Simulation summary

rock-salt rubidium chloride [#225]
functional: PBE
lattice parameter a: 6.699 Å
experimental value: a = 6.54 Å

P-phase sodium niobium oxide, on the r2SCAN structure
functional: mBJ
computed minimum direct band gap: 3.28 eV
experimental value: smallest direct gap = 4.45 eV (295 K, spectroscopic ellipsometry)